Calculated properties

triclinic ReGaI₆ (space group P1̄, triclinic)
functional: r2SCAN+rVV10
heat of formation: -0.24 eV per atom

OsCu2Zn3 (space group Cmmm), (311) surface
functional: r2SCAN meta-GGA
WF: 4.84 eV

tetragonal Zr₃Si (space group I4̄, tetragonal)
functional: the RPA on formation and cohesion (on r2SCAN's orbitals)
remark: from hcp Zr
ACFDT-RPA formation energy: -0.56 eV per atom
experiment: Zr3Si (P42/n): formation enthalpy -52 kcal/mol (single crystal, 298.15 K)

CrVO4-type aluminum phosphate
functional: HSE06 hybrid DFT
calculated direct band gap: 7.37 eV

SrCu2F6 (space group Fmmm)
functional: r2SCAN meta-GGA
calculated direct band gap: 0.88 eV

rhombohedral Fe₉Ti₂Th (space group R3̄m, rhombohedral)
functional: r2SCAN meta-GGA
maximum local moment m_max: 2.61 Bohr magnetons
saturation magnetisation μ_0M_s: 1.22 T
magnitude of the spin polarisation of the Fermi-level density of states: 34 %

D03 Fe3Ga (space group Fm-3m)
functional: r2SCAN meta-GGA
volume per atom: 12.2 Å^3/atom
experiment: Fe3Ga (Pm-3m): volume 12.45 Å³/atom (diffraction)

Ti2Nb6O11 (space group C2/m)
functional: r2SCAN+U
maximum local moment m_max: 0.63 Bohr magnetons
saturation magnetisation μ_0M_s: 0.00 T
min(E_non-FM) − E_FM: -96.5 meV per magnetic atom

Y2MgCo5Ni4 (space group R3m), double counting: fixed, bands: pbesol, kelvin: 600
functional: PBEsol+DMFT at 600 K with a fixed double counting
smaller of the magnetic-ion shares of the valence and conduction band edge states in DMFT, taken as 0 when no gap exists or a wide band sets it: 0.00 %

tetragonal Pd₃IrMn₄ (space group I4mm, tetragonal)
functional: r2SCAN meta-GGA
density ρ: 10.42 g cm⁻³
decomposition energy (negative if stable): 170 meV per atom
cohesive energy E_c: 4.40 eV per atom
total DOS at the Fermi energy: 0.50 per eV per atom

rhombohedral Mo₃C₂ (space group R3̄c, rhombohedral)
functional: r2SCAN meta-GGA
heat of formation: -0.07 eV per atom
experiment: Mo3C2 (phase not stated): formation enthalpy -64 kJ/mol

monoclinic NiBi₂O₅ (space group C2/c, monoclinic)
functional: r2SCAN+U+rVV10
heat of formation: -1.17 eV per atom

SrPb3Se4 (space group Pm-3m)
functional: G0W0@r2SCAN (with r2SCAN's spin-orbit coupling added)
calculated lowest direct energy gap at the G0W0 level including spin–orbit interaction: 0.52 eV
calculated E_g,dir − E_g (G0W0+SOC): 0.00 eV

orthorhombic CuSiO₃ (copper metasilicate) (space group Pmma, orthorhombic), u: 9.4, double counting: following, bands: r2scan, kelvin: 600
functional: r2SCAN+DMFT at 600 K with U = 9.4 eV
smaller of the magnetic-ion shares of the valence and conduction band edge states in DMFT, taken as 0 when no gap exists or a wide band sets it: 51 %

Zr4Os8Si3B (space group Pm-3m)
functional: r2SCAN meta-GGA
density ρ: 13.87 g cm⁻³
decomposition energy (negative if stable): 427 meV per atom
cohesive energy E_c: 6.97 eV per atom
total DOS at the Fermi energy: 0.38 per eV per atom

trigonal B₂PS (space group P3̄m1, trigonal)
functional: diffusion Monte Carlo on cohesion (with LDA's fixed nodes)
DMC cohesive energy: 5.04 eV per atom

triclinic ScAg₂Cl₇ (space group P1̄, triclinic)
functional: r2SCAN+rVV10
heat of formation: -1.33 eV per atom

orthorhombic BiAsS₃ (space group Pmc2₁, orthorhombic)
functional: r2SCAN+rVV10
heat of formation: -0.26 eV per atom

monoclinic Ta₂AgTe₄ (space group C2/m, monoclinic), no spin
functional: r2SCAN+rVV10
calculated E_g: 0.00 eV

orthorhombic Rh₂FeH (space group Immm, orthorhombic)
functional: r2SCAN meta-GGA
volume per atom: 10.7 Å^3/atom

Sr2SbF (space group I-42d)
functional: r2SCAN meta-GGA
calculated E_g: 0.88 eV

orthorhombic MgCN₂ (magnesium cyanamide) (space group Pnma, orthorhombic)
functional: the RPA on the volume (on r2SCAN's orbitals)
equilibrium volume V_0 within the random phase approximation (RPA): 10.50 Å^3/atom

triclinic K₂CsSi₂NH₄F₂₀ (space group P1, triclinic)
functional: r2SCAN meta-GGA
density ρ: 2.46 g cm⁻³
cohesive energy E_c: 3.79 eV per atom

orthorhombic Pt₃P₇ (space group Pca2₁, orthorhombic)
functional: r2SCAN+rVV10
magnetic moment: 0.00 Bohr magnetons per atom